Computed values

## monoclinic AlNbO4 (space group C2/m, no. 12), +1% biaxial strain in the (001) plane
GGA-PBEsol results
computed energy gap: 3.6 eV

## KNa2Au3Sb2 (space group R-3m, no. 166)
N12-SX results
computed energy gap: 0.3 eV

## ZnBiS2Cl (space group C2/m, no. 12)
DD-RSH-CAM+SOC results
computed energy gap: 2.7 eV

## Sr2ZnNAs (space group P21/m, no. 11)
HSE results
computed energy gap: 1.5 eV

## Fr2CsScF6 (space group I4/m, no. 87)
HSE results
computed energy gap: 8.0 eV

## beta′-MoO3 (space group P21/c, no. 14)
DD-r2SCANH results
computed energy gap: 2.9 eV
observed: MoO3 (α, orthorhombic, Pnma): optical gap = 3.1 eV (powder, 298 K, approximate, UV-Vis diffuse reflectance)

## HgZnCdSe3 (space group Cc, no. 9)
BEEF-vdW results
remark: doubtful: the gap is so narrow that the bands may be crossed or inverted
computed energy gap: 0.1 eV

## TaPt3 (space group Pm-3m, no. 221)
HSE results
computed energy gap: 0.0 eV

## CdHg2ZnTe4 (space group Pmm2, no. 25)
optB86b-vdW results
computed energy gap: 0.0 eV

## RbNCO (space group R3m, no. 160)
r²SCAN results
computed energy gap: 4.7 eV

## delafossite CuGaO2 (space group R-3m, no. 166), +0.5% biaxial strain in the (10-10) plane
HSE results
computed energy gap: 2.4 eV
observed: unstrained CuGaO2 (R-3m): band gap = 2.55 eV (powder, optical absorption)

## NaH2N (space group P21/m, no. 11)
TPSSh results
computed energy gap: 3.1 eV

## chalcopyrite BeSiN2
r²SCAN results
computed energy gap: 4.2 eV

## ordered Si0.5Ge0.5 (space group P-6m2, no. 187), at 6 GPa
M06-SX results
computed energy gap: 0.7 eV
observed: Si0.5Ge0.5 (alloy, amorphous): optical gap = 1.43 eV (film, hydrogenated a-Si,Ge:H, about 50 at.% Ge, magnetron sputtered, Tauc plot)

## Bi4O7 (space group P-1, no. 2), -1% biaxial strain in the (001) plane
HSE12+SOC results
computed energy gap: 2.5 eV
observed: unstrained Bi4O7 (P-1): band gap = 1.89 eV (optical gap quoted from earlier work)

## SrGeSSe (space group P4/mmm)
HSE results
computed energy gap: 1.1 eV

## TiPt2Ag (space group I4/mmm, no. 139)
GGA-PBEsol results
computed energy gap: 0.0 eV

## ZnGa4P4S (space group R3m, no. 160), +1.5% biaxial strain in the (11-20) plane, other dimensions held
HSE results
computed energy gap: 2.2 eV

## Ca3SnSe4 (space group P4/mmm, no. 123), -2.4% biaxial strain in the (001) plane
HSEsol results
computed energy gap: 0.4 eV

## ZnSiN2 (space group I-42d, no. 122)
MS0 results
computed energy gap: 3.6 eV

## Hf2TiCoV4Ge4 (space group Amm2), at 10 GPa
GGA-PBEsol results
computed energy gap: 0.0 eV

## BN (space group F-43m, no. 216), +1.2% uniaxial strain along [001]
AM05 results
computed energy gap: 4.2 eV
observed: unstrained BN (cubic, F-43m): band gap = 6.1 eV (single crystal, indirect, absorption onset, reflectance and transmittance)

## ordered In0.25Ga0.75P (space group P3m1, no. 156), -1.2% biaxial strain in the (10-10) plane
HSE results
computed energy gap: 1.6 eV

## IrGa2 (space group Immm, no. 71)
MS2 results
computed energy gap: 0.0 eV